* W3Ta2C2N3 (space group Amm2, #38): PBEsol V/N 10.4 Å³/atom
* Eu3ScPt4 (space group P4/mmm): HSE06 V/N 22.1 Å³/atom
* Al5In2As6P (space group R3m, #160): MACE-MPA-0 (machine-learned potential) V/N 24.6 Å³/atom
* ordered Hf0.5Zr0.5Cr2 (space group P-3m1, #164): MACE-MPA-0 (machine-learned potential) V/N 15.2 Å³/atom
* Nb4PbGaC2 (space group P-6m2): PBEsol V/N 15.1 Å³/atom
* LiScSn2O6 (space group R3): SevenNet-0+D3(BJ) (machine-learned potential) V/N 11.6 Å³/atom
* GeTiO3 (space group P4mm, #99), pressurized to 12 GPa: OFR2 V/N 11.0 Å³/atom
* niobium molybdenum tin sulfide NbMoSn2S8 (space group C2/m, #12): r2SCAN V/N 22.8 Å³/atom
* sodium gold telluride NaAuTe (space group P6_3/mmc, #194): PBEsol V/N 26.2 Å³/atom; vs lab value: volume = 25.54 Å³/atom (diffraction)
* hafnium diselenide (HfSe2) (space group Pa-3, #205): r²SCAN+D3(BJ) V/N 23.3 Å³/atom
* silicon pyrophosphate (SiP2O7) (space group P6_3/m, #176), +2% equibiaxial strain in (0001): revTPSS V/N 12.2 Å³/atom; vs lab value: unstrained SiP2O7 (P21/c): volume = 11.01 Å³/atom (diffraction)
* NpCo2Si2 (space group I4/mmm): HSE06 (remark: not the ground state) V/N 14.5 Å³/atom
* tin sulfide Sn3S (space group P6_322, #182): mBEEF V/N 27.3 Å³/atom
* intermetallic WAl12 (space group Im-3, #204): SevenNet-l3i5 (machine-learned potential) V/N 16.8 Å³/atom
* intermetallic Ba3CaTa4Ir4 (space group I4mm, #107): PBEsol V/N 25.6 Å³/atom
* Pb4SnSe3Te2 (space group I4mm), -1% biaxial strain in the (001) plane: HSE06 V/N 30.7 Å³/atom